Computed values

- tetragonal K2MgCl4 (space group I4/mmm): SCAN computed smallest direct gap 5.940 eV
- ZnO (space group F-43m), +2.4% uniaxial strain along [110]: GW (G₀W₀@PBE) computed smallest direct gap 1.734 eV [experiment: unstrained ZnO (zinc blende, F-43m): band gap = 3.27 eV]
- rhombohedral Pb3CdS4 (space group R-3m): PBEsol computed smallest direct gap 0.507 eV
- MgZnO2 (space group P-6m2), -3% biaxial strain in the (0001) plane, other dimensions held: PBE computed smallest direct gap 2.192 eV [experiment: MgZnO2 (alloy, P63mc): band gap = 4.5 eV (film)]
- rhombohedral BeHgS2 (space group R3m), uniaxial [0001] strain of +3.6%: PBEsol computed smallest direct gap 0.429 eV
- cristobalite-type boron phosphate, pressurized to 4.5 GPa: PBE0@PBE computed smallest direct gap 10.96 eV
- zinc-blende BP (space group F-43m), -0.75% biaxial strain in the (110) plane: r2SCAN computed smallest direct gap 3.563 eV [experiment: BP (F-43m): smallest direct gap = 4.25 eV (film, photo- and electroreflectance)]
- hexagonal AgScO2 (space group P63/mmc): LDA computed smallest direct gap 2.681 eV
- BeZnSe2 (space group R3m): PBE0@PBE computed smallest direct gap 4.129 eV
- hexagonal ordered Ge0.5Si0.5C (space group P-6m2), uniaxial [1-100] strain of -1%: r²SCAN+D3(BJ) computed smallest direct gap 1.963 eV
- rhombohedral copper scandium oxide (space group R-3m), at the lattice parameters of NaScO2: PBEsol computed smallest direct gap 0.999 eV [experiment: unstrained CuScO2 (3-layer polytype, R-3m): optical gap = 3.88 eV (powder, UV-vis absorption spectra)]
- hexagonal KZnP (space group P-6m2): HSE06@PBE computed smallest direct gap 1.802 eV
- zinc-blende cadmium selenide, (111) in-plane biaxial strain of +2.4%, no out-of-plane cell relaxation: PBE0@PBE computed smallest direct gap 1.878 eV [experiment: unstrained CdSe (sphalerite, F-43m): band gap = 1.7 eV (300 K, direct)]
- zinc-blende AlP (space group F-43m), -1% biaxial strain in the (001) plane: B3LYP computed smallest direct gap 4.858 eV [experiment: unstrained AlP (zincblende, F-43m): smallest direct gap = 3.63 eV (at zone centre, extrapolated to 0 K)]
- hexagonal ScAuO2 (space group P63/mmc): rev-vdW-DF2 computed smallest direct gap 1.857 eV
- Cs2PbCl6 (space group Fm-3m), -1.2% biaxial strain in the (001) plane: PBEsol+D3(BJ) computed smallest direct gap 1.175 eV